RaLaCl4 in C2/c | HSE06 | calculated band gap: 0.00 eV
LiBa2NpO6 in C2/m | HSE06 | calculated band gap: 2.96 eV
Fr3NpCl6 in C2/m | HSE06 | calculated band gap: 3.37 eV
Li4PbRhO6 in C2 | HSE06 | calculated band gap: 1.51 eV
MnIn2TeO8 in Cmmm | HSE06 | calculated band gap: 2.55 eV
CrRhBr6 in C2 | HSE06 | calculated band gap: 2.68 eV
Cu3Sc4Te8 in Imm2 | r2SCAN+rVV10 | calculated band gap: 0.00 eV
Cs2MoBrCl5 in I4mm | HSE06 | calculated band gap: 1.49 eV
GeSe in Cmcm | r2SCAN+rVV10 | calculated band gap: 0.51 eV; vs measured: GeSe (Pnma): band gap = 1.2 eV (optical)
TeO2 in C2 | HSE06 | calculated band gap: 4.32 eV; vs measured: TeO2 (amorphous): optical gap = 3.44 eV
CaMnIrSi2 in I-4m2 | HSE06 | calculated band gap: 0.00 eV
Rb2Ba2US6 in C2/m | HSE06 | calculated band gap: 2.40 eV
PuCm6O12 in R-3 | HSE06 | calculated band gap: 0.00 eV
ordered In0.5Al0.5Cl3 in C2 | HSE06 | calculated band gap: 5.21 eV
K2MgMnF6 in P4/mmm | HSE06 | calculated band gap: 5.63 eV
Li5PS4F2 in Amm2 | r2SCAN | calculated band gap: 2.60 eV